formula  space group  system  experiment  theory  result
ScAgO2  P63/mmc  -  -  PBEsol  single-crystal elastic constant C33 355.3 GPa; single-crystal elastic constant C44 12.90 GPa; polycrystalline Poisson's ratio ν (Hill average) 0.367
B11 TiAu  P4/nmm  -  -  PW91  electronic density of states near the Fermi level (within about 0.2 eV) 0.510 states/eV per atom; average Fermi velocity 4.040 10⁵ m/s
L10 TiGa  P4/mmm  on the lattice of TiAl  -  PBEsol  average nearest-neighbor distance 2.795 Å; ⟨d$_{NN}$⟩ (Ga site, 12-fold coordination) 2.816 Å
Li$_{2}$CaGeO$_{4}$  I$\bar{4}$2m, no. 121  -  volume = 10.89 Å³/atom (diffraction)  PBEsol  atomic volume 10.8 Å^3/atom
C  Fd$\bar{3}$m, no. 227  +0.8% uniaxial strain along [001]  unstrained C (Fd-3m): thermal conductivity = 2200 W/(m K) (300 K); unstrained C (diamond, Fd-3m): thermal conductivity = 2000 W/(m K) (type I), thermal conductivity = 2000 W/(m K) (293 K)  PET-OMAD-S (machine-learned potential)  lowest Γ-point phonon frequency excluding acoustic modes (imaginary reported as negative) 1265 cm⁻¹; average lattice thermal conductivity at room temperature 1979 W/m-K; κ$_{L}$ (⊥ c, 300 K) 1959 W/m-K; c-axis κ$_{lat}$ at room temperature 2019 W/m-K; mean phonon thermal conductivity κ$_{ph}$ at room temperature, excluding phonon-isotope scattering 2661 W/m-K
TiHfCP  P3m1, no. 156  -  -  PBEsol  single-crystal elastic constant C13 143.3 GPa; single-crystal elastic constant C33 244.1 GPa; single-crystal elastic constant C44 51.34 GPa; Drude ħω_p (rms average over x, y and z) 3.665 eV; unscreened plasma energy in the basal plane 3.740 eV; c-axis Drude plasma frequency 3.512 eV
2H-SiC  -  +0.8% biaxial strain in the (0001) plane  -  PBEsol  strain perpendicular to the (0001) plane -0.162 %
MgZnSe$_{2}$  P$\bar{4}$m2, no. 115  -  -  PBEsol  D$_{calc}$ 4.240 g/cc; average nearest-neighbor distance 2.483 Å; length of lattice vector a 4.081 Å; length of lattice vector c 5.823 Å; ⟨d$_{NN}$⟩ (Zn site, 4-fold coordination) 2.459 Å